First-principles data

According to r²SCAN+rVV10, La5S2Se5 in C2/m, #12 has a volume of 28.9 Å³ per atom.

According to r²SCAN, EuGa in C2/m, #12 has a volume of 25.8 Å³ per atom. Experimentally, EuGa (P-1) has a volume of 27.53 Å³/atom (diffraction).

According to r²SCAN, CuMo3Na4O12 in P-1, #2 has a volume of 14.1 Å³ per atom. In experiments on CuMo3Na4O12 (P-1), the volume is 14.29 Å³/atom (diffraction).

At the r²SCAN+rVV10 level, BaGaKTe3 in Cmcm, #63 shows a volume of 38.1 Å³ per atom.

At the r²SCAN level, Ag2MgSr in R-3m, #166 shows a volume of 26.2 Å³ per atom.

At the r²SCAN level, AuLa6N in R-3, #148 shows a volume of 32.8 Å³ per atom.

According to r²SCAN, As2CaPd2 in P4/nmm, #129 has a volume of 19.1 Å³ per atom.

According to r²SCAN, Pt2TaTi5 in P-4m2, #115 has a volume of 16.1 Å³ per atom.

At the r²SCAN level, Ca2Ge4Rh5 in Fmmm, #69 shows a volume of 18.1 Å³ per atom.

According to r²SCAN+rVV10, C9H14CdN3NaO10 in P-1, #2 has a volume of 9.1 Å³ per atom.

According to r²SCAN+rVV10, La8Ge3Se4S in R-3m has a volume of 29.0 Å³ per atom.

According to r²SCAN, AlMnNiRh in F-43m, #216 has a volume of 12.9 Å³ per atom.

At the r²SCAN level, Pd6InO8 in Fm-3m shows a volume of 14.4 Å³ per atom.

According to r²SCAN, CaLa4Y15 in P4/mmm, #123 has a volume of 35.0 Å³ per atom.

At the r²SCAN+rVV10 level, FrHo5S8 in C2/m, #12 shows a volume of 26.5 Å³ per atom.

According to r²SCAN, Au5In2Sb2 in P-1 has a volume of 22.8 Å³ per atom.